| formula | space group | case | functional | calculated band gap [eV] | experiment |
|---|---|---|---|---|---|
| 4H-SiC | P63mc | +1.6% uniaxial strain along [1-100] | PBEsol | 2.03 | unstrained SiC (4H, P63mc): band gap 3.26 eV (300 K) |
| CoRu | R-3m | in the CoFe lattice | r²SCAN | 0.00 | - |
| MnFe2Pt4Ni5 | P4mm | under uniaxial strain of +3% in the [001] direction | PBEsol | 0.00 | - |
| Mg3Cd3Sb4 | P-42m | - | PBEsol | 0.00 | - |
| Pd2TeSe3 | P21 | under biaxial strain of +2.4% in the (010) plane, other dimensions fixed | PBE | 0.00 | - |
| GeTiO4 | Cmmm | - | HSE06 | 2.91 | - |
| MgZnO2 | Pmn21 | - | mBJ | 3.63 | MgZnO2 (alloy, P63mc): band gap 4.5 eV (film) |
| AuTe2I | Pmma | [001] axis strained by +1.5%, remaining dimensions unchanged | r²SCAN | 0.00 | - |
| SnSiO4 | Cmmm | - | GW (G₀W₀@PBE) | 3.73 | - |
| CdZnS2 | P3m1 | - | GLLB-SC | 2.68 | - |
| InGa5N6 | Cm | -1% biaxial strain in the (001) plane | HSE06@PBE | 2.52 | - |
| AlGaO3 | R3c | under uniaxial strain of -0.5% in the [0001] direction | PBEsol | 3.90 | AlGaO3 (alloy, R-3c): band gap 6.45 eV (film, XPS energy-loss onset) |